DFT results

1. Al2 As3 B1 (space group P3m1): BLYP cell volume per atom 21.7 Å³ per atom
2. BC8 Si: Stillinger-Weber (force field) cell volume per atom 17.9 Å³ per atom; vs experiment: volume 18.26 Å³/atom (diffraction)
3. Al1 Ca1 Pt2 Ti1 (space group I-4m2): HISS cell volume per atom 19.1 Å³ per atom
4. Pt3 Se10 Sn1 Zr1 (space group P3m1), pressurized to 1.5 GPa: rVV10 cell volume per atom 22.9 Å³ per atom
5. Hg1 Te2 Zn1 (space group I-42d), pressurized to 4.5 GPa: PET-OMAD-S (machine-learned potential) cell volume per atom 28.6 Å³ per atom
6. Br1 S4 Sb2 Sc1 (space group C2/m): HSE cell volume per atom 25.2 Å³ per atom
7. Sc2ZrN2 (space group Immm): PET-OMat-S (machine-learned potential) cell volume per atom 14.3 Å³ per atom
8. YAgCu (space group I4mm): GGA-PBEsol cell volume per atom 18.8 Å³ per atom
9. Bi4 Hf3 Rh4 Ti1 (space group P-43m): rSCAN cell volume per atom 21.3 Å³ per atom
10. Cs1 F1 H2 Sr1 (space group P4/mmm): r²SCAN cell volume per atom 22.4 Å³ per atom
11. Cs1 N3 (space group R-3m): GGA-PBEsol cell volume per atom 26.9 Å³ per atom
12. Cd1 Ga1 Na1 O4 Zn1 (space group I-4): r2SCANh+SOC cell volume per atom 13.2 Å³ per atom
13. InGa3AsSb3 (space group P3m1): GGA-PBEsol cell volume per atom 28.5 Å³ per atom
14. Be1 Bi2 Cs2 K2 (space group R-3m): r²SCAN cell volume per atom 48.3 Å³ per atom
15. As1 Cs1 Ga1 H1 (space group P3m1): PET-OMAD-S (machine-learned potential) cell volume per atom 24.0 Å³ per atom
16. Cr1 V3 (space group Fm-3m): DFT-LDA cell volume per atom 12.0 Å³ per atom
17. BaSrGe2O6 (space group Fm-3m): r²SCAN cell volume per atom 11.5 Å³ per atom
18. Cu1 Pt1 Te4 (space group P2/m): r²SCAN cell volume per atom 25.2 Å³ per atom
19. Al1 As4 Ga2 In1 (space group R3m): PET-MAD-S 1.6 (machine-learned potential) cell volume per atom 24.2 Å³ per atom
20. Cs2Li2PtO4 (space group C2/m): r2SCAN+D3(BJ)-ATM cell volume per atom 14.3 Å³ per atom
21. Ca1 Fe2 Si2 (space group Fmmm): r²SCAN cell volume per atom 15.6 Å³ per atom
22. C1 Ga1 Hf2 (space group P63/mmc): r2SCAN+SOC cell volume per atom 16.2 Å³ per atom
23. Al1 Ga3 In1 Sb5 (space group R3m), +1% isotropic strain within the (0001) plane: r2SCAN+SOC cell volume per atom 30.7 Å³ per atom
24. Ga1 Ge1 Sb1 (space group P-3m1): r²SCAN cell volume per atom 27.0 Å³ per atom